Calculated properties

formula & symmetry & case & observed & theory & remark & result \\
\hline
Cs$_2$TiClBr$_5$ & I4mm, #107 & - & - & HSE & - & enthalpy of formation -1.8 eV per atom \\
C$_{14}$H$_{12}$Cl$_6$Si$_2$ & P$\bar{1}$, #2 & under an applied pressure of 1.5 GPa & C14H12Cl6Si2 (P-1) at ambient pressure: volume 13.78 Å³/atom (293 K, diffraction) & rVV10 & - & mean atomic volume 12 Å3/atom \\
Cd3ZnS4 & P-43m & - & - & HSE & - & calculated band gap 2.4 eV \\
lanthanum disilicate & Fd$\bar{3}$m, #227 & - & - & revTPSS & doubtful: it includes the strain energy of another functional's geometry & enthalpy of formation -2.9 eV per atom \\
RbAuF$_6$ & R$\bar{3}$m, #166 & - & - & HSE & doubtful: two programs disagree under PBEsol & calculated minimum direct energy gap 4.529 eV; m$_h$* (harmonic average over directions) 4.365 m_e \\
ScRhSnAl$_4$ & P4/mmm, #123 & (100) biaxial strain, ε = +1% & - & HSE & - & mean atomic volume 18 Å3/atom \\
mercurous azide & P2$_1$/c, #14 & under an applied pressure of 0.5 GPa & - & HSE06+D3 & - & calculated band gap 3.4 eV \\
AgAlS2 & P3m1 & -1% uniaxial strain along [11-20] & unstrained AgAlS2 (I-42d): band gap 3.19 eV (single crystal, 300 K, thermoreflectance) & r²SCAN & - & calculated minimum direct energy gap 2.366 eV \\
Ti$_2$ZnGa & P4/mmm, #123 & (001) plane strained biaxially by +3.6%, remaining dimensions unchanged & - & rSCAN & doubtful & ⟨v$_F$⟩ 2.457 10⁵ m/s \\
Lu$_2$AsTe & P$\bar{3}$m1, #164 & - & - & HSE & - & DOS near E$_F$ (about ±0.4 eV) 0.327 states/eV per atom \\
Be$_2$Cd$_3$SSe$_4$ & I$\bar{4}$m2, #119 & - & - & OFR2 & - & m$_h$* (harmonic average over directions) 0.321 m_e \\
Pd$_2$NiSn & P4/mmm, #123 & - & - & r²SCAN & - & lowest optical phonon frequency at Γ (imaginary shown as negative) 107.7 cm^-1 \\
ordered Zn$_{0.4}$Mg$_{0.6}$S$_{0.8}$Se$_{0.2}$ & R3m, #160 & - & - & r²SCAN & - & CBM effective mass 0.23 m_e \\
Fe11Si & Cmmm & - & - & TM & doubtful: the result may owe much to the strain of another method's geometry & DOS near E$_F$ (about ±0.4 eV) 0.815 states/eV per atom; DOS spin polarization near E$_F$ -1.70 %; largest single-site spin moment (m$_{max}$) 2.436 μ_B \\
CrTi$_2$NbN$_4$ & R3m, #160 & - & - & GGA-PBEsol & - & enthalpy of formation -1.4 eV per atom \\
double perovskite strontium aluminum niobate & - & - & - & LDA & - & CBM effective mass 0.85 m_e \\